{"compound": "Rb2Ca2UO6", "space_group": "C2/m", "method": "r²SCAN", "theoretical least direct gap with spin-orbit coupling [eV]": 2.24}
{"compound": "LiTl2HgCl5", "space_group": "Cmc2_1", "method": "r2SCAN+rVV10", "theoretical least direct gap with spin-orbit coupling [eV]": 2.13}
{"compound": "BaThSb2", "space_group": "R-3m", "method": "r2SCAN+rVV10", "theoretical least direct gap with spin-orbit coupling [eV]": 0.41}
{"compound": "Cs3Bi2Cl9 (cesium nonachlorodibismuthate)", "space_group": "P-3m1", "measured": "Cs3Bi2Cl9 (Pnma): smallest direct gap 4.42 eV (295 K, continuum onset)", "method": "r2SCAN+rVV10", "theoretical least direct gap with spin-orbit coupling [eV]": 2.45}